Simulation summary

DFT (r2SCAN) run on lanthanum(III) oxide [P42/mcm], spin-unpolarized finished: density = 5.59 g cm⁻³, E_coh = 6.78 eV atom⁻¹; vs expt.: La2O3 (P-3m1): density = 6.51 g/cm³ (approximate), cohesive energy = 7.052 eV per atom (heats of formation)
DFT (r2SCAN) run on Co3Mn2Si (132) [Cmmm] finished: vacuum work function = 4.5 eV
DD-RSH-CAM with spin-orbit coupling run on chalcopyrite lithium gallium ditelluride finished: theoretical bandgap = 2.7 eV; vs expt.: band gap = 2.31 eV (chalcopyrite)
DD-r2SCANH with spin-orbit coupling run on zinc aluminum sulfide [I-4] finished: theoretical bandgap = 5.0 eV; vs expt.: ZnAl2S4 (Fd-3m): band gap = 3.5 eV (single crystal, 300 K, optical absorption edge)
r2SCAN+rVV10 run on Sb2Se2S [R-3m] finished: K0 = 36 GPa
r2SCAN+rVV10 run on FeBi2Te5 [I4/mmm] finished: enthalpy of formation = 0.0 eV atom⁻¹
DFT (r2SCAN) run on AlBe2CuFe2 [P4/mmm], spin-unpolarized finished: theoretical bandgap = 0.0 eV
r2SCAN+rVV10 run on Fe2TaAs3 [Pmn21] finished: total magnetic moment per atom = 0.1 μB per atom
DFT (r2SCAN) run on Pd3Mn2Zr (10-11) [P-3m1] finished: surface energy = 1.7 J/m2
DFT (r2SCAN) run on W3In2N6 [P63/mcm], spin-unpolarized finished: volume per atom = 11 Å³/atom
DFT (r2SCAN) run on BaPoO3 [Imma] finished: volume per atom = 17 Å³/atom
DFT-LDA run on AuPdV (110) [Imm2] finished: vacuum work function = 5.3 eV
DFT (r2SCAN) run on Ca3Fe2Pd2As4 [C2/m] finished: density = 5.78 g cm⁻³, energy relative to the most stable decomposition products = 20 meV atom⁻¹, E_coh = 4.04 eV atom⁻¹, Fermi-level density of states = 0.24 per eV per atom
DFT (r2SCAN) run on Ba2Ti2Te5 [P212121] finished: theoretical lowest direct bandgap = 0.57 eV
r2SCAN+rVV10 run on SnSrSe2 [P4/mmm] finished: K0 = 51 GPa
DFT (r2SCAN) run on Ca2C3 [C2/m] finished: G = 45 GPa, elastic modulus (E) = 114 GPa
r2SCAN+rVV10 run on In2FeSiSe6 [P21] finished: volume per atom = 27 Å³/atom
DFT (r2SCAN) run on CoSr5P4 [P21/m] finished: density = 3.73 g cm⁻³, energy relative to the most stable decomposition products = 104 meV atom⁻¹, E_coh = 3.78 eV atom⁻¹
hybrid DFT (HSE06) run on Sc2Ti2O7 [C2/m] finished: theoretical lowest direct bandgap = 5.67 eV, density = 3.45 g cm⁻³, energy relative to the most stable decomposition products = 0 meV atom⁻¹
r2SCAN+U run on BaFe2TiO6 [R3m] finished: density = 5.51 g cm⁻³, energy relative to the most stable decomposition products = 41 meV atom⁻¹
r2SCAN+U run on SnFeCdCuO5 [Pmn21] finished: enthalpy of formation = -1.5 eV atom⁻¹
DFT (r2SCAN) run on PtNiSi2 [P21/m] finished: G = 86 GPa, elastic modulus (E) = 224 GPa
DFT (r2SCAN) run on MoInO3 [P4/nmm] finished: volume per atom = 15 Å³/atom
DFT (r2SCAN) run on AlCdRuTcSc4 [P4/mmm] finished: enthalpy of formation = -0.5 eV atom⁻¹